Task: estimate the PET-OMAD-S (machine-learned potential) result for ordered InP0.6As0.4 [Cm] (-1.2% [010] uniaxial strain).
Answer: average volume per atom 26.3 Å3/atom

Task: estimate the PET-OMAD-S+D3(BJ) (machine-learned potential) result for HgBr2 [P42/nmc].
Answer: average volume per atom 30.3 Å3/atom
Experiment gives HgBr2 (Cmc21) a volume of 32.73 Å³/atom (diffraction).

Q: What does PBE+D3(BJ) give for ordered NbS0.75Se1.25 [Cm]?
A: The average volume per atom is 20.4 Å3/atom.

Q: What does DFT (LDA) give for Cs2PbCdBr6 [Pmm2] (+1.2% [010] uniaxial strain)?
A: The unit-cell edge length a is 5.597 Å, the unit-cell parameter b is 11.14 Å, the c-axis length is 5.626 Å, the theoretical density is 5.040 g/cm³, the mean NN distance is 2.951 Å and the d_min(Pb–first shell) is 2.799 Å.

Q: What does DFT-HSE06 give for hexagonal Ge2Sb2Te5?
A: The theoretical bandgap is 0.59 eV.
As measured, it has an optical gap of 0.5 eV (hexagonal).

Q: What does rev-vdW-DF2 give for HfPtS4 [P2/m] (+0.8% [001] uniaxial strain)?
A: The theoretical minimum vertical band gap is 0.911 eV.

Q: What does DFT-PBEsol give for HgMgSnSe2S2 [C2]?
A: The average volume per atom is 26.7 Å3/atom.

Task: estimate the DFT (LDA) result for ordered Sc0.25In0.25Al0.25Ga0.25N [Imma] ((010) biaxial strain, ε = +1.6%).
Answer: theoretical bandgap 1.56 eV

Task: estimate the WC result for Ni2InSb [Immm].
Answer: electronic DOS in a window of about ±0.2 eV centered on the Fermi energy 0.560 states/eV per atom and mean carrier speed at the Fermi energy 4.821 10⁵ m/s

Q: What does PET-OMat-S+D3(BJ) (machine-learned potential) give for HInO2 [Pmn21]?
A: The average volume per atom is 10.2 Å3/atom.
When HInO2 (Pmn21) is measured, the volume is 9.80 Å³/atom (diffraction).

Task: estimate the DFT-PBEsol result for Zr2TaTiSi4 [Pm] (+1% [100] uniaxial strain).
Answer: average volume per atom 16.1 Å3/atom

Q: What does PET-OMat-S (machine-learned potential) give for MgSiSb2 [Pna21]?
A: The ΔE_f is -0.02 eV/atom.

Task: estimate the DFT-PBEsol result for In2GaAs3 [P3m1] ((0001) biaxial strain, ε = +1.5%).
Answer: lowest q = 0 optical phonon frequency ν_opt (minus sign if imaginary) 38.73 cm^-1

Q: What does PBEsol+D3 give for AgPO3 [R3m]?
A: The theoretical minimum vertical band gap is 1.450 eV.

Q: What does DFT-r2SCAN give for Dion–Jacobson RbLaTa2O7 (+3% equibiaxial strain in (110), other strain components zero)?
A: The theoretical minimum vertical band gap is 2.966 eV.

Task: estimate the DFT (LDA) result for MgMoO4 [I41/amd].
Answer: theoretical bandgap 3.59 eV
Measurements on MgMoO4 (C2/m) find a band gap of 4.97 eV (single crystal, optical absorption edge).

Task: estimate the RPBE result for NbMoCr2N2 [P4mm] (remark: doubtful: it includes the strain energy of another functional's geometry).
Answer: ΔE_f -0.38 eV/atom

Task: estimate the DFT (LDA) result for AlSb2PTe5 [P-3m1] (P-3m1 ordering, 0% unlike pairs) (remark: doubtful: it includes the strain energy of another functional's geometry).
Answer: ΔE relative to the P3m1 configuration -1.507 meV/atom

Task: estimate the MACE-MPA-0 (machine-learned potential) result for MgZnO2 [Fmm2].
Answer: ΔE_f -2.16 eV/atom

Task: estimate the DFT (LDA) result for W2Ir3Co3 [Amm2].
Answer: electronic DOS in a window of about ±0.2 eV centered on the Fermi energy 0.785 states/eV per atom and maximum local spin moment 0.000 μB

Q: What does PET-OMat-S (machine-learned potential) give for ordered PbS0.5Se0.5 [R-3m] (at a pressure of 4.5 GPa)?
A: The lowest q = 0 optical phonon frequency ν_opt (minus sign if imaginary) is 58.64 cm^-1.

Task: estimate the PET-OMat-S (machine-learned potential) result for IrNiSi4 [R-3m].
Answer: bulk elastic modulus 157 GPa

Q: What does GFN1-xTB (tight binding) give for Si5C3 [Cm] ((001) biaxial strain, ε = -2.4%)?
A: The average volume per atom is 13.3 Å3/atom.

Task: estimate the DFT-PBE result for CoCu2Al3 [P4/mmm].
Answer: total magnetic moment per atom 0.08 μB/atom